First-principles data

[HSE12] ordered Sn0.125Si0.875 [#25], at 0.5 GPa: theoretical band gap = 1.03 eV
[HSE06] Ba2CuO3 [Immm], +0.5% uniaxial strain along [001]: theoretical band gap = 0.00 eV
[HSE06] KMgCuS2 [#13], at 1.5 GPa: theoretical band gap = 3.60 eV
[PBEsol] In7P6Sb [R3m], +3% shear strain between [1-100] and [11-20]: theoretical band gap = 0.00 eV
[GW (G0W0 from r2SCAN)] RhAsS [P213]: theoretical band gap = 2.04 eV [expt.: RhAsS (phase not stated): band gap 1.2 eV]
[GW (G0W0 from r2SCAN)] TiSi5C6 [#156]: theoretical band gap = 2.12 eV
[M06-2X] TiSi2C3 [P3m1], at 5 GPa: theoretical band gap = 3.78 eV
[PBEsol] ordered CdS0.75Se0.25 [#8]: theoretical band gap = 0.87 eV
[HSEsol] MgZr2C [#160], on the lattice of MgTi2C: theoretical band gap = 0.00 eV
[HSE06] MgRhF6 [R-3]: theoretical band gap = 2.18 eV
[PBEsol+DMFT] PdNi8 [#139]: theoretical band gap = 0.00 eV
[revTPSS] Co2CuAl [#225], on the lattice of Rh2CuAl: theoretical band gap = 0.00 eV
[r2SCAN-L] Ti3NbC4 [#166]: theoretical band gap = 0.00 eV
[HSE06] YNbO4 (yttrium orthoniobate) [#13]: theoretical band gap = 4.97 eV [expt.: YNbO4 (monoclinic fergusonite, C2/c): band gap 4.55 eV (powder, UV-vis diffuse reflectance)]
[Hartree-Fock] AlB2PAs2 [#44], +1% uniaxial strain along [010]: theoretical band gap = 6.93 eV
[HSE06] LiZnAs (lithium zinc arsenide) [#129]: theoretical band gap = 1.47 eV [expt.: LiZnAs (F-43m): band gap 1.51 eV (300 K, optical absorption edge)]
[HSE06] ordered Cd0.8Hg0.2Se0.2Te0.8 [#82], +2.4% uniaxial strain along [110], other dimensions held: theoretical band gap = 1.03 eV
[HSE06] Al3P2Sb [P3m1], -1.6% uniaxial strain along [11-20]: theoretical band gap = 0.64 eV
[SG4] TiPdAl5 [#123]: theoretical band gap = 0.00 eV
[revPBE0] Lu2Zr2Se7 [#227]: theoretical band gap = 1.50 eV
[HSE06] KMgRhCl6 [#149], on the lattice of RbMgRhCl6: theoretical band gap = 3.60 eV
[LDA] B2NP [#31], at 3 GPa: theoretical band gap = 0.38 eV
[LDA] Mg5ZnTeS2Se3 [#1]: theoretical band gap = 2.04 eV
[HSEsol+SOC] CuAu-ordered copper aluminum selenide [#115]: theoretical band gap = 1.98 eV [expt.: CuAlSe2 (chalcopyrite, I-42d): band gap 2.7 eV (298 K)]